Task: estimate the HSE result for MgMnPbF₆ in No. 149.
Answer: magnetic moment 0.56 μ_B/atom

Q: What does optB88-vdW give for V₂CrCN₂ in No. 139 (fixed CrNb₂CN₂ cell) (remark: doubtful)?
A: The magnetic moment is 0.28 μ_B/atom.

Task: estimate the BEEF-vdW result for RhCrZr₂ in No. 65.
Answer: magnetic moment 0.22 μ_B/atom

Q: What does GGA-PBEsol give for Pt₂CoSc₃ in No. 123 (external pressure of 8 GPa) (remark: doubtful)?
A: The magnetic moment is 0.05 μ_B/atom.

Q: What does LDA give for CoIrAg14 in Cmmm?
A: The magnetic moment is 0.09 μ_B/atom.

Task: estimate the GGA-PBEsol result for VSnS3Se in Ima2 (-2% biaxial strain in the (001) plane).
Answer: magnetic moment 0.15 μ_B/atom

Task: estimate the HSE result for Ir₇Cr in No. 225.
Answer: magnetic moment 0.14 μ_B/atom

Q: What does HSE give for Fe₆TiGe₄Si₂ in No. 191 (+3% [11̄00] uniaxial strain)?
A: The magnetic moment is 0.01 μ_B/atom.

Q: What does rVV10 give for CoFeVTi in No. 216 (ε_biax = +1.6% in the (001) plane)?
A: The magnetic moment is 0.44 μ_B/atom.

Q: What does AM05 give for SnCuU in No. 194 (ε_biax = +2% in the (0001) plane)?
A: The magnetic moment is 0.83 μ_B/atom.

Task: estimate the GGA-PBEsol result for NiLiRb₂F₆ in No. 225 (opposite spins on successive (111) layers).
Answer: magnetic moment 0.00 μ_B/atom

Q: What does HSE give for AuNi₆Ir in No. 123 (fixed IrNi₆Cu cell)?
A: The magnetic moment is 0.82 μ_B/atom.

Task: estimate the HSE result for Fe2IrZn in Cmmm (spins parallel).
Answer: magnetic moment 1.71 μ_B/atom

Task: estimate the r²SCAN result for InFe₂Zr in No. 123 (remark: doubtful: it relaxed to a cell whose proportions differ from the given one's by over 8%).
Answer: magnetic moment 1.09 μ_B/atom

Q: What does r²SCAN give for RhCaF₆ in No. 148?
A: The magnetic moment is 0.12 μ_B/atom.

Task: estimate the GGA-PBEsol result for Pb2TiRuO6 in P4/mmm.
Answer: magnetic moment 0.02 μ_B/atom

Task: estimate the GGA-PBEsol result for CoRuTa₂ in No. 123 (external pressure of 4 GPa).
Answer: magnetic moment 0.00 μ_B/atom

Q: What does BEEF-vdW give for Ga₄Rh₂Mn in No. 123?
A: The magnetic moment is 0.00 μ_B/atom.

Task: estimate the GGA-PBEsol result for CoMn₂Ge in No. 216 (external pressure of 4 GPa).
Answer: magnetic moment 0.75 μ_B/atom
Measurements on CoMn2Ge (F-43m) at ambient pressure find a saturation moment per atom of 0.7475 μB (polycrystal, 5 K, SQUID).

Task: estimate the r²SCAN result for Al₄NiCoO₈ in No. 216 (remark: not the ground state).
Answer: magnetic moment 0.36 μ_B/atom

Task: estimate the GGA-PBEsol result for L10 FeNi in P4/mmm.
Answer: magnetic moment 1.60 μ_B/atom
In experiments on Fe0.5Ni0.5 (alloy, Fm-3m), the saturation moment per atom is 1.65 μB (magnetisation).

Q: What does v2-sregTM give for Co₅Ir₂Ru₃ in No. 156?
A: The magnetic moment is 0.86 μ_B/atom.

Task: estimate the optPBE-vdW result for perovskite strontium ferrate(IV) (ε_biax = +1% in the (111) plane).
Answer: magnetic moment 0.69 μ_B/atom
Experimentally, unstrained SrFeO3 (Pm-3m) has a saturation moment per atom of 0.7 μB (in a saturating field, 4 K, pulsed-field magnetization along [111]).

Q: What does MS0 give for CuCaO₂ in No. 59 (remark: doubtful: the run may have ended in a false, metastable or unconverged electronic or spin state)?
A: The magnetic moment is 0.00 μ_B/atom.

Q: What does LDA give for Cu₃WTi₄ in No. 123?
A: The magnetic moment is 0.20 μ_B/atom.

Task: estimate the LDA result for CdPt₂Cr in No. 123 (fixed CrPt₂Ag cell).
Answer: magnetic moment 0.00 μ_B/atom

Task: estimate the GGA-PBEsol result for Ni₈Pt₃Fe in No. 10 (ε_biax = -3% in the (100) plane).
Answer: magnetic moment 0.72 μ_B/atom

Task: estimate the SCAN+rVV10 result for Ni₅Fe₂Nb in No. 139 (fixed CrFe₂Ni₅ cell).
Answer: magnetic moment 0.81 μ_B/atom

Q: What does HSE06+D3(BJ) give for VMo₂S₄Se₂ in No. 156?
A: The magnetic moment is 0.11 μ_B/atom.

Q: What does revTPSS give for Fe₂RuTi in No. 123 (fixed VRuFe₂ cell)?
A: The magnetic moment is 0.74 μ_B/atom.

Task: estimate the r²SCAN result for Co2NiSn in P4/mmm (remark: doubtful: it relaxed to a cell whose proportions differ from the given one's by over 8%).
Answer: magnetic moment 0.82 μ_B/atom

Q: What does LDA give for Pb₂FeTiO₆ in No. 225?
A: The magnetic moment is 0.21 μ_B/atom.